First-principles data

| formula | space group | system | method | result | observed |
|---|---|---|---|---|---|
| barium oxide | Pm-3m | in the unit cell of SrO | GGA-PBEsol | harmonic mean of the directional hole effective masses 0.747 mₑ | - |
| Cu3TaS3Te | R3m | -2% uniaxial strain parallel to [1-100] | HSE | average electron effective mass 1.05 mₑ | - |
| tetragonal WO3 | P4/ncc | +3.6% uniaxial strain along [100] | HSE | computed E_g (direct) 1.598 eV | unstrained WO3 (P21/c): smallest direct gap 3.5 eV (direct optical gap, photoelectrochemical) |
| CrP2Se6 | R3 | +3% biaxial strain in the (0001) plane | DFT-LDA | average DOS within approximately ±0.2 eV of the Fermi level 0.525 states/eV per atom; spin polarisation near the Fermi level 89.53 %; largest local magnetic moment (spin contribution) 2.481 μ_B | - |
| C2H9N4O4P | Cc | at 3 GPa | HSE06+D3 | length of lattice vector a 6.503 Å; cell length b 6.372 Å; cell parameter along the c axis 15.54 Å; mass density 1.916 g cm⁻³; nearest-neighbor distance averaged over all atoms 1.137 Å; shortest N–X distance (X in the first shell) 1.011 Å | C2H9N4O4P (Cc): a = 6.683, b = 6.753, c = 16.243 Å (single crystal, 80 K, single-crystal X-ray diffraction, on the paper's own axes) |
| Sn4S3Se | Amm2 | at 3 GPa | GW (G0W0 from HSE06) | computed band-gap energy 0.36 eV | SnS0.75Se0.25 (alloy, orthorhombic, Pnma): smallest direct gap 1.2 eV (film, UV-Vis transmission) |
| FrKAgAuTe2 | P3m1 | - | HSE | computed band-gap energy 0.18 eV | - |
| orthorhombic potassium aluminate | - | ε_biax = -0.8% in the (001) plane | r²SCAN | longest center-to-vertex distance in the O coordination polyhedron 1.761 Å; out-of-plane strain ε_⊥ for the (001) orientation 0.721 % | - |
| LaNi2B2C | I4/mmm | - | r²SCAN | average DOS within approximately ±0.4 eV of the Fermi level 0.335 states/eV per atom | - |
| VPd7 | Fm-3m | - | GGA-PBEsol | bulk modulus B_0 200 GPa | - |
| Magnéli phase V8O15 | - | +0.75% uniaxial strain parallel to [010] | r²SCAN | length of lattice vector a 5.410 Å; cell length b 7.043 Å; cell parameter along the c axis 13.11 Å; mass density 4.707 g cm⁻³; nearest-neighbor distance averaged over all atoms 1.856 Å; shortest V–X distance (X in the first shell) 1.727 Å | V8O15 (P-1): a = 5.431, b = 7.015, c = 13.147 Å (single crystal, single-crystal X-ray diffraction, on the paper's own axes) |
| GeBi2Sb2S7 | P3m1 | - | r2SCAN+rVV10 | computed band-gap energy 0.74 eV | - |
| TiRhCoIn | I-4m2 | - | PBEsol+DMFT | long-time d-shell moment in the paramagnet (maximum over sites) 0.662 μ_B; largest unscreened (instantaneous) d-shell local moment 1.563 μ_B; QP mass enhancement 1.939 | - |
| La2O3-type uranium sesquinitride | - | - | r2SCAN+SOC | average DOS within approximately ±0.2 eV of the Fermi level 0.521 states/eV per atom; largest local magnetic moment (spin contribution) 1.436 μ_B; maximum absolute local orbital moment 0.815 μ_B | - |
| ScInTe3 | Cmc21 | - | MACE-MPA-0+D3(BJ) (machine-learned potential) | lowest ω_opt(Γ) (< 0 if imaginary) 31.06 cm^-1 | - |
| strontium digallide | P6/mmm | - | MACE-MPA-0 (machine-learned potential) | mean atomic volume 26.1 Å^3/atom | - |